DFT-PBE run on tetragonal silver gallium sulfide finished: atomic volume = 22.1 Å³ per atom [experimental value: volume 21.30 Å³/atom (diffraction)]
PET-OMat-S (machine-learned potential) run on Mn-Fe-Ni compound MnFeNi6 (Fm-3m, #225) finished: atomic volume = 11.2 Å³ per atom
DFT-PBE run on Ru2Sb2TeS (P21, #4) finished: atomic volume = 20.8 Å³ per atom
PET-MAD-S 1.6 (machine-learned potential) run on Mg2AsCl (R3m, #160) finished: atomic volume = 26.4 Å³ per atom